Simulation summary

YbMg2Bi2 (P-3m1), -1.2% biaxial strain in the (0001) plane by HSE06+D3(BJ) (remark: 4f levels left out) => theoretical maximum gap around the Fermi energy 1.063 eV, theoretical energy gap between occupied and unoccupied states 1.063 eV; vs experiment: unstrained YbMg2Bi2 (P-3m1): band gap = 0.3 eV (powder, thermal gap from Arrhenius fit of intrinsic resistivity)
LiBC (P63/mmc), Mg substituting for Li, 1 in 18 by PBE+D3 => theoretical maximum gap around the Fermi energy 0.792 eV, theoretical energy gap between occupied and unoccupied states 0.000 eV
MgZnRh4O8 (F-43m), neutral Mg antisite on the Rh site (Mg_Rh), 28-atom host supercell by RPBE => theoretical maximum gap around the Fermi energy 0.862 eV, theoretical energy gap between occupied and unoccupied states 0.000 eV
layered lithium niobite, substitutional Cl impurity at the O site (Cl_O), on 1 of 16 sublattice sites by r²SCAN => theoretical maximum gap around the Fermi energy 1.411 eV, theoretical energy gap between occupied and unoccupied states 0.000 eV
hexagonal tungsten trioxide (P6/mmm), substitutional Nb impurity at the W site (Nb_W), 16.7% Nb doping by LDA => theoretical maximum gap around the Fermi energy 0.586 eV, theoretical energy gap between occupied and unoccupied states 0.000 eV; vs experiment: WO3 (hexagonal, P6/mmm): band gap = 2.74 eV (nanostructure, UV-vis diffuse reflectance)
L-antimony(III) oxyfluoride by LDA => theoretical maximum gap around the Fermi energy 3.057 eV, theoretical energy gap between occupied and unoccupied states 3.057 eV
HfZrS3Te, 2D form by HSE06 => theoretical maximum gap around the Fermi energy 0.527 eV, theoretical energy gap between occupied and unoccupied states 0.527 eV
InGa3N4 (Amm2), under -0.5% of biaxial strain in the (010) plane ({110} on the underlying cubic axes) by HSE06@PBE => theoretical maximum gap around the Fermi energy 1.749 eV, theoretical energy gap between occupied and unoccupied states 1.749 eV; vs experiment: InGa3N4 (alloy, P63mc): band gap = 2.55 eV (film, 105 nm, 295 K, optical transmission)
Al4P3As (Amm2) by LDA => theoretical maximum gap around the Fermi energy 1.176 eV, theoretical energy gap between occupied and unoccupied states 1.176 eV
Bi3SbSe3Te3, 2D form by HSE06 => theoretical maximum gap around the Fermi energy 0.914 eV, theoretical energy gap between occupied and unoccupied states 0.914 eV
GaAl3O6 (R3) by revPBE => theoretical maximum gap around the Fermi energy 4.602 eV, theoretical energy gap between occupied and unoccupied states 4.602 eV; vs experiment: GaAl3O6 (alloy, R-3c): band gap = 7.88 eV (film, XPS energy-loss onset)
Mo2Se3Te (P3m1) by r²SCAN+D3(BJ) => theoretical maximum gap around the Fermi energy 0.746 eV, theoretical energy gap between occupied and unoccupied states 0.746 eV; vs experiment: Mo2Se3Te (alloy, P63/mmc): optical gap = 1.42 eV (1 layer, photoluminescence peak)
InAlSbAs (P3m1) by PBE0 => theoretical maximum gap around the Fermi energy 0.821 eV, theoretical energy gap between occupied and unoccupied states 0.821 eV
chalcostibite copper antimony disulfide, substitutional Mn impurity at the Cu site (Mn_Cu), on 1 of 8 sublattice sites by revPBE (remark: doubtful: the moment doesn't fit the electron count, so bands are partly filled on this k-mesh) => theoretical maximum gap around the Fermi energy 0.319 eV, theoretical energy gap between occupied and unoccupied states 0.000 eV; vs experiment: undoped CuSbS2 (Pnma): band gap = 1.5 eV (approximate)
wurtzite cadmium selenide (P6_3mc), neutral Se vacancy (V_Se), 36-atom host supercell by HSE06 => theoretical maximum gap around the Fermi energy 2.416 eV, theoretical energy gap between occupied and unoccupied states 2.416 eV; vs experiment: undoped CdSe (hexagonal, P63mc): band gap = 1.7 eV
RbCuO (I4/mmm) by PBE+U+D3(BJ) => theoretical maximum gap around the Fermi energy 1.634 eV, theoretical energy gap between occupied and unoccupied states 1.634 eV
MgC4H4O4 (C2), neutral native H interstitial (H_i), 26-atom host supercell by PBEsol => theoretical maximum gap around the Fermi energy 3.701 eV, theoretical energy gap between occupied and unoccupied states 0.868 eV
MgZn2O3 (Cm) by PBE => theoretical maximum gap around the Fermi energy 1.557 eV, theoretical energy gap between occupied and unoccupied states 1.557 eV; vs experiment: MgZn2O3 (alloy, P63mc): band gap = 3.99 eV (film, optical transmission)
4H-zinc sulfide, substitutional Ga impurity at the Zn site (Ga_Zn) (site 1 of 2), 6.25% Ga doping by SCAN => theoretical maximum gap around the Fermi energy 1.996 eV, theoretical energy gap between occupied and unoccupied states 0.000 eV; vs experiment: undoped ZnS (4H, P63mc): band gap = 3.85 eV
potassium iodide (Fm-3m) by r²SCAN => theoretical maximum gap around the Fermi energy 4.576 eV, theoretical energy gap between occupied and unoccupied states 4.576 eV; vs experiment: optical gap = 5.8 eV (lowest absorption peak)
SiC7 (P-42m), substitutional B impurity at the C site (B_C) (site 1 of 3), (001)-oriented, in-plane biaxial strain of +0.8%, 1 of 28 sites doped by RPBE+D3 => theoretical maximum gap around the Fermi energy 1.762 eV, theoretical energy gap between occupied and unoccupied states 0.000 eV
Li2PbGeSe4 (I-4) by PBE+D3(BJ) => theoretical maximum gap around the Fermi energy 0.714 eV, theoretical energy gap between occupied and unoccupied states 0.714 eV
TaNbO5 (Pm), substitutional P impurity at the O site (P_O) (site 5 of 5), on 1 of 20 sublattice sites by HSE06@PBE => theoretical maximum gap around the Fermi energy 1.855 eV, theoretical energy gap between occupied and unoccupied states 1.855 eV, total magnetization of the cell 1 Bohr magnetons, largest local magnetic moment (spin contribution) 0.291 Bohr magnetons
ScAlGa2N4 (R3m), neutral Al antisite on the Ga site (Al_Ga) (site 1 of 2), +0.8% biaxial strain in the (0001) plane, 32-atom supercell by HSE06 => theoretical maximum gap around the Fermi energy 2.441 eV, theoretical energy gap between occupied and unoccupied states 2.441 eV
GaAlB4N6 (Cm), substitutional Sn impurity at the Al site (Sn_Al), on 1 of 6 sublattice sites by PBE => theoretical maximum gap around the Fermi energy 2.678 eV, theoretical energy gap between occupied and unoccupied states 0.164 eV
GeBi2Sb2Se7 (P3m1) by HSE03 (remark: doubtful: the step to a band edge, which was taken from another method's bands, may not hold here) => theoretical maximum gap around the Fermi energy 0.282 eV, theoretical energy gap between occupied and unoccupied states 0.282 eV
SnGeO4 (Cmmm), neutral Sn antisite on the Ge site (Sn_Ge), 24-atom host supercell by HSE06@PBE => theoretical maximum gap around the Fermi energy 2.725 eV, theoretical energy gap between occupied and unoccupied states 2.725 eV
3R-tungsten disulfide, substitutional P impurity at the S site (P_S) (site 1 of 2), on 1 of 24 sublattice sites by LDA => theoretical maximum gap around the Fermi energy 0.849 eV, theoretical energy gap between occupied and unoccupied states 0.000 eV; vs experiment: undoped WS2 (3R, R3m): optical gap = 2.07 eV
Al7P4As3 (R3m), neutral As vacancy (V_As) (site 3 of 3), 42-atom host supercell by PBE+D3(BJ) => theoretical maximum gap around the Fermi energy 0.567 eV, theoretical energy gap between occupied and unoccupied states 0.000 eV
zinc germanium phosphide (P-4m2) by mBJ => theoretical maximum gap around the Fermi energy 0.871 eV, theoretical energy gap between occupied and unoccupied states 0.871 eV; vs experiment: ZnGeP2 (I-42d): band gap = 2.2 eV
MgZnSe2 (R3m), substitutional P impurity at the Se site (P_Se) (next to 3 Mg and 1 Zn), 25% P doping by PBEsol => theoretical maximum gap around the Fermi energy 1.010 eV, theoretical energy gap between occupied and unoccupied states 0.000 eV
Al7GaP4As4 (Pmm2), substitutional Ge impurity at the As site (Ge_As) (next to 4 Al), 12.5% Ge doping by PBE => theoretical maximum gap around the Fermi energy 1.022 eV, theoretical energy gap between occupied and unoccupied states 0.000 eV